DFT results

rock-salt chromium mononitride / HSE06 hybrid DFT (remark: not the ground state) / near-Fermi-level density of states (DOS, window half-width ≈ 0.4 eV): 0.043 states/eV per atom / near-E_F spin polarization: 84.14 % / largest on-site spin moment: 2.680 μ_B [experiment: ordered moment = 2.4 μB (for Cr, in the orthorhombic phase below the Néel point, by neutron diffraction)]